Task: estimate the r²SCANh result for C10H6S2 (space group P-1) (at 1.5 GPa).
Answer: calculated lowest direct band-gap energy E$_{dir}$ 3.148 eV

Task: estimate the r²SCAN+rVV10 result for PdSe2 (space group P21/c) (-1% biaxial strain in the (010) plane).
Answer: calculated lowest direct band-gap energy E$_{dir}$ 0.671 eV

Task: estimate the r²SCAN+rVV10 result for orthorhombic C$_{3}$H$_{20}$N$_{4}$S$_{10}$ (space group Fmm2).
Answer: calculated lowest direct band-gap energy E$_{dir}$ 1.747 eV

Q: What does GW (G0W0@r²SCAN) give for rhombohedral Al$_{4}$ZnAs$_{4}$S (space group R3m) (-3.6% biaxial (0001) strain at constant perpendicular cell length)?
A: The calculated lowest direct band-gap energy E$_{dir}$ is 2.583 eV.

Q: What does vdW-DF3-opt2 give for 2H-MoTe$_{2}$ (space group P6$_{3}$/mmc) ((11$\bar{2}$0) biaxial strain, ε = +1.5%)?
A: The calculated lowest direct band-gap energy E$_{dir}$ is 0.969 eV.
When MoTe2 (P63/mmc) is measured, the smallest direct gap is 1.06 eV (roughly, as the A exciton's energy, at an unstated temperature, by spectroscopic ellipsometry, on exfoliated multilayer flakes).

Task: estimate the HSE result for orthorhombic ordered Cs$_{2}$AuAs$_{0.5}$P$_{0.5}$ (space group Amm2) (uniaxial strain ∥ [100]: -1.6%).
Answer: calculated lowest direct band-gap energy E$_{dir}$ 1.473 eV and directionally averaged hole effective mass (harmonic mean) 0.944 mₑ

Task: estimate the vdW-DF-cx result for triclinic Pb$_{5}$GeO$_{8}$ (space group P$\bar{1}$) ((001) biaxial strain, ε = +2%).
Answer: calculated lowest direct band-gap energy E$_{dir}$ 2.154 eV

Q: What does r²SCAN+SOC give for perovskite-type TaRbO$_{3}$ (constrained to the KTaO$_{3}$ lattice)?
A: The calculated lowest direct band-gap energy E$_{dir}$ is 2.861 eV.

Task: estimate the TM result for K2SeCl2Br4 (space group I4/m).
Answer: calculated lowest direct band-gap energy E$_{dir}$ 2.249 eV

Task: estimate the r²SCAN+D3(BJ) result for trigonal TiHf$_{2}$S$_{2}$Se$_{4}$ (space group P3m1) (remark: doubtful: the gap is so narrow that the bands may be crossed or inverted).
Answer: calculated lowest direct band-gap energy E$_{dir}$ 0.343 eV

Q: What does HSE give for rhombohedral HfInAlMgO$_{6}$ (space group R3)?
A: The calculated lowest direct band-gap energy E$_{dir}$ is 5.449 eV.

Task: estimate the r²SCANh result for triclinic C$_{10}$H$_{12}$N$_{2}$O$_{8}$S$_{2}$ (space group P$\bar{1}$) (at a pressure of 1.5 GPa).
Answer: calculated lowest direct band-gap energy E$_{dir}$ 4.895 eV